Calculated properties

Calculations on a thin film exposing the (100) face of TiSi$_{2}$ (thickness ~7 Å, Ta replacing the outermost Ti atoms) with GGA-PBE yield a theoretical E$_{gap}$ of 0.00 eV. With revPBE, we obtain for the (110) surface of zinc-blende CdTe (space group F-43m) (11.7 Å film) (remark: doubtful: it includes the strain energy of another functional's geometry) a γ$_{surf}$ of 0.14 J m⁻². Calculations on a neutral silicon vacancy in ordered Ge$_{0.5}$Si$_{0.5}$O$_{2}$ (space group C222$_{1}$) (24-atom host supercell) with PBE+D3(BJ) yield a theoretical widest gap in the density of states around E$_{F}$ of 2.112 eV and a theoretical electronic gap between occupied and empty levels of 1.196 eV. With optB88-vdW, we obtain for a substitutional indium impurity at the germanium site (next to 1 Co, 6 Ge and 3 Ru) in NiCoRuGe$_{6}$ (space group P3m1) (site fraction 1/24) a density of electronic states g(E) within roughly 0.4 eV on either side of the Fermi level of 0.430 states/eV per atom. With SCAN, we obtain for β-Si3N4 (space group P63/m) (remark: doubtful: it includes the strain energy of another functional's geometry) a formation enthalpy of -1.34 eV per atom. When Si3N4 (P63/m) is measured, the formation enthalpy is -1.226 eV/atom (powder, 298.15 K, fluorine combustion calorimetry). With GGA-PBE, we obtain for the (100) surface of MnCoB2 (space group Pmn21) (6.0 Å film) an E$_{vac}$ − E$_{F}$ of 4.88 eV. Calculations on SrBaNb2O6 (space group P4/mmm) with GGA-PBE yield a density of electronic states g(E) within roughly 0.4 eV on either side of the Fermi level of 0.235 states/eV per atom. With vdW-DF-cx, we obtain for hcp Ni (space group P63/mmc) a magnetization M of 0.64 μB per atom. Experiment gives Ni (Fm-3m) a saturation moment per atom of 0.616 μB (extrapolated to 0 K).